Simulation summary

Ni₂CoSi₆ (Immm, orthorhombic) was studied in GGA-PBEsol, where its unit-cell edge length a equals 3.778 Å, its length of lattice vector b equals 5.349 Å, its c-axis length equals 11.32 Å, its mass per unit volume equals 5.005 g/cm^3, its ⟨dNN⟩ equals 2.302 Å and its shortest bond length from Si to its first coordination sphere equals 2.295 Å.

Within MACE-MPA-0 (machine-learned potential), LaY2ScO6 (P3m1) (remark: without LO-TO splitting) is found to have a highest-frequency Γ mode without LO–TO splitting of 613 1/cm.

Fe₂BiLaO₆ (R32, rhombohedral) (at 2.5 GPa) was studied in GGA-PBEsol, where its average volume per atom equals 11 Å3/atom.

NiSc₃Si₃ (C2/m, monoclinic) (-4.5% biaxial strain in the (001) plane, other dimensions held) was studied in GGA-PBEsol, where its ⟨dNN⟩ equals 2.429 Å, its shortest bond length from Ni to its first coordination sphere equals 2.211 Å and its distance from nickel to the furthest atom in its first coordination sphere equals 2.364 Å.

Within PET-OMat-S (machine-learned potential), VWO₄ (I-4m2, tetragonal) (remark: without LO-TO splitting) is found to have a highest-frequency Γ mode without LO–TO splitting of 630 1/cm.

vacancy-ordered double perovskite cesium tellurium chloride (Fm-3m, cubic) (at 1 GPa) was studied in GGA-PBEsol, where its wavenumber of the lowest-lying optical phonon at the Brillouin zone centre (negative if imaginary) equals 50.87 1/cm and its orientationally averaged electronic relative permittivity εr,∞ equals 3.659.

alpha-gallium(III) oxide was studied in PET-OMAD-S (machine-learned potential), where its average volume per atom equals 10 Å3/atom. When Ga2O3 (C2/m) is measured, the volume is 10.44 Å³/atom (273 K, diffraction).

A two-dimensional (2D) nanosheet of ordered PtS₁.₂₅Te₀.₅Se₀.₂₅ (on the lattice of Sn4S5Te2Se) was studied in GGA-PBEsol (remark: doubtful), where its electron affinity equals 4.4 eV.

Within GGA-PBE, HfTiNi2Sn2 (Pmn21) (+4.5% biaxial strain in the (100) plane) is found to have a unit-cell edge length a of 4.137 Å, a length of lattice vector b of 8.917 Å, a c-axis length of 6.321 Å, a mass per unit volume of 8.278 g/cm^3, a ⟨dNN⟩ of 2.613 Å and a shortest bond length from Hf to its first coordination sphere of 2.617 Å.

Within MACE-MPA-0 (machine-learned potential), NbAsO5 (P4/nmm) is found to have a bulk modulus of 84 GPa.

Within DFT-LDA, RbCuF3 (Pm-3m) is found to have a DOS near EF (about ±0.4 eV) of 0.337 states/eV per atom.

ordered LiCl₀.₅Br₀.₅ (R-3m, rhombohedral) (+1.5% shear strain between [1-100] and [0001]) was studied in DFT-LDA, where its energy difference ΔE with respect to the unstrained lattice equals 0.301 meV/atom and its tangential stress equals 0.372 GPa.